Calculated properties

Q: What does TASK give for ordered Hg0.25Cd0.75S0.875Se0.125 in P3m1?
A: The computed E_gap is 1.50 eV.

Task: estimate the PBEsol result for TaAg8 in I4/mmm (biaxial ε_∥ = +1.6%, (001) plane).
Answer: computed E_gap 0.00 eV

As measured, unstrained Ag3PS4 (Pmn21) has an optical gap of 2.43 eV (at room temperature, by diffuse reflectance).
Task: estimate the HSE06 result for Ag3PS4 in I-42m (-3% (001) biaxial strain, out-of-plane dimension fixed).
Answer: computed E_gap 2.35 eV

Task: estimate the r²SCAN result for Ta5Al in Cmmm (uniaxial [010] strain of +2.25%, laterally clamped).
Answer: computed E_gap 0.00 eV

Task: estimate the BEEF-vdW result for V2SnPt2Se10 in Cm.
Answer: computed E_gap 0.00 eV

Q: What does HSE06 give for Bi2PbO5 in Cmc2_1?
A: The computed E_gap is 1.93 eV.

Task: estimate the HSE12s result for Pb3CdSe4 in I4/mmm.
Answer: computed E_gap 0.46 eV

Task: estimate the HISS result for Ag3Cu5 in Cm (on the lattice of Ag3Al5).
Answer: computed E_gap 0.00 eV